NiCaOS (space group #47) was studied in GGA-PBEsol, where its net magnetic moment equals 0.23 μB per atom.
Co4InBi (space group P-6m2) was studied in SCAN (remark: doubtful: the run may have ended in a false, metastable or unconverged electronic or spin state), where its net magnetic moment equals 0.86 μB per atom.
FeNiOS (space group #160) was studied in GGA-PBEsol (remark: doubtful), where its net magnetic moment equals 0.56 μB per atom.
Within HSE06, MoSn2Se6 (space group C2/m) (on the lattice of MoSn2S6) is found to have a net magnetic moment of 0.18 μB per atom.
Mn$_2$SrAs$_2$ (space group #164) (antiferromagnetic order between adjacent (11-20) planes) was studied in HSE06, where its net magnetic moment equals 0.00 μB per atom.
AlRuLa$_2$O$_6$ (space group #87) (-1% equibiaxial strain in (001)) was studied in GGA-PBE, where its net magnetic moment equals 0.10 μB per atom.
Within optB86b-vdW, HfNbV2O8 (space group P2) (spins alternating (001) planes) is found to have a net magnetic moment of 0.03 μB per atom.
Within GGA-PBE, Pt$_3$Co$_3$Fe$_2$ (space group #99) (using the Fe$_2$Co$_3$Ni$_3$ cell parameters) is found to have a net magnetic moment of 1.25 μB per atom.
Within WC, PbTi$_2$MnO$_6$ (space group #146) is found to have a net magnetic moment of 0.50 μB per atom.
Within GGA-PBEsol, VZr$_2$C (space group #194) is found to have a net magnetic moment of 0.28 μB per atom.
Within r²SCAN, RuCoNi (space group C2/m) (+3% uniaxial strain along [010]) (remark: doubtful: two programs disagree under PBEsol) is found to have a net magnetic moment of 1.06 μB per atom.
Within vdW-DF-cx, Zn$_3$MnSeTe$_3$ (space group #38) (under 4 GPa pressure) is found to have a net magnetic moment of 0.62 μB per atom.
SnCoRu$_2$ (space group #131) was studied in GGA-PBEsol, where its net magnetic moment equals 0.61 μB per atom.
Within AM05, Mn2Co2N (space group P4/mmm) (+2% biaxial strain in the (110) plane) is found to have a net magnetic moment of 1.37 μB per atom.
trigonal SbVAs2Cl2 (space group #156) (at the lattice parameters of SbNbAs2Cl2) was studied in LDA, where its net magnetic moment equals 0.07 μB per atom.
H4FeO2Cl2 (space group C2/m) was studied in HSE03, where its net magnetic moment equals 0.44 μB per atom. Measurements on it find a saturation moment per atom of 0.4722 μB (in a saturating field, 4 K, static-field magnetization).
Within GGA-PBEsol, Co$_2$Ir (space group #156) (under 6 GPa pressure) is found to have a net magnetic moment of 0.00 μB per atom.
AlCu$_2$Co (space group #160) was studied in GGA-PBEsol, where its net magnetic moment equals 0.24 μB per atom.
NiPt$_2$Co (space group #8) (ε_[100] = -1.5%, uniaxial) was studied in r2SCAN+rVV10, where its net magnetic moment equals 0.88 μB per atom.
AlFeLa$_2$O$_6$ (space group #148) was studied in GGA-PBE (remark: doubtful), where its net magnetic moment equals 0.25 μB per atom.
Within GGA-PBE, ordered Hf$_{0.5}$Ti$_{0.5}$VO$_4$ (space group #21) (-1.5% (010) biaxial strain, out-of-plane dimension fixed) is found to have a net magnetic moment of 0.17 μB per atom.
FeCdO$_2$ (space group #123) was studied in HSE06, where its net magnetic moment equals 1.00 μB per atom.
OsTl$_2$Br$_6$ (space group #225) was studied in LDA, where its net magnetic moment equals 0.20 μB per atom.
Within r²SCAN, FeLa$_3$O$_6$ (space group #156) is found to have a net magnetic moment of 0.50 μB per atom.